First-principles data

wurtzite GaN [P63mc] | r²SCAN | V/N: 11.4 Å^3/atom; vs measured: volume = 11.52 Å³/atom (diffraction)
sodium palladium oxide (Na2PdO3) [C2/m, monoclinic] | r²SCAN | V/N: 11.0 Å^3/atom
BeSO4 [Cc] | HSE | V/N: 12.2 Å^3/atom; vs measured: BeSO4 (I-4): volume = 11.59 Å³/atom (diffraction)
cesium vanadium iodide (CsVI3) [P6_3/mmc, hexagonal] | r2SCAN+rVV10 | V/N: 38.1 Å^3/atom; vs measured: volume = 38.72 Å³/atom (diffraction)
ZrTiO4 [P2/c] | HSE | V/N: 12.7 Å^3/atom
potassium chromium fluoride (K2CrF4) [I4/mmm, tetragonal] | r2SCAN+U | V/N: 15.9 Å^3/atom
iron chromium oxide (Fe4Cr2O9) [Cc, monoclinic] | r2SCAN+U | V/N: 10.0 Å^3/atom
filled skutterudite ThFe4P12 | r²SCAN | V/N: 13.9 Å^3/atom; vs measured: volume = 13.96 Å³/atom (diffraction)
PbBiO2F [P4/nmm, tetragonal] | optB86b-vdW | V/N: 17.2 Å^3/atom
CsLiPt [P4/nmm] | r²SCAN | V/N: 27.0 Å^3/atom
Eu3SnI8 [P1] | r2SCAN+rVV10 | V/N: 39.9 Å^3/atom
BaBi2O4 [C2/m] | GGA-PBEsol | V/N: 20.7 Å^3/atom